Calculated properties

| crystal | space group | case | theory | remark | result | experimental value |
|---|---|---|---|---|---|---|
| Al2SnSe | I-42d | - | r2SCAN+D3(BJ) | without LO-TO splitting | highest phonon wavenumber at q = 0 (without LO–TO splitting) 352 cm⁻¹ | - |
| Al₅Ni₄Ta | P4/mmm | - | LDA | - | N(E) within ~0.2 eV of E_F 0.377 states/eV per atom | - |
| AuCa₂B | R3m | - | mBEEF | - | N(E) within ~0.2 eV of E_F 0.619 states/eV per atom; mean Fermi velocity ⟨v_F⟩ 4.170 10⁵ m/s | - |
| CuAu-ordered copper indium sulfide | P4̄m2 | ε_biax = +1% in the (001) plane | LDA | doubtful: the gap is so narrow that the bands may be crossed or inverted | calculated bandgap energy 0.1 eV | unstrained CuInS2 (I-42d): band gap = 1.5 eV (optical absorption and thermoreflectance) |
| Bi2PS | R-3m | on the lattice of Bi2AsS | r²SCAN | - | calculated bandgap energy 0.0 eV | - |
| MoHfN | P4/nmm | - | optB88-vdW | - | N(E) within ~0.2 eV of E_F 0.384 states/eV per atom | - |
| ZnPbSnSe3 | P3m1 | - | GGA-PBEsol | - | ρ 7.196 g/cc; ⟨d_NN⟩ 2.831 Å; a 4.070 Å; cell parameter along the c axis 10.11 Å; avg. NN distance at the Zn site (6 neighbors) 2.718 Å | - |
| InCuTi | P6₃/mmc | - | GGA-PBEsol | - | bulk modulus 121 GPa | - |
| VTi₂Si₃ | Amm2 | external pressure of 8 GPa | HSE | - | cell volume per atom 13 Å3/atom | - |
| ZrTa3Ge4Te4 | I4mm | - | HSE06+D3(BJ) | - | cell volume per atom 20 Å3/atom | - |
| KNbF6 | Fm-3m | - | LAK | - | calculated bandgap energy 6.4 eV | - |
| Cd₃S₂Se | R3m | - | LDA | - | calculated direct gap E_g,dir 0.569 eV | - |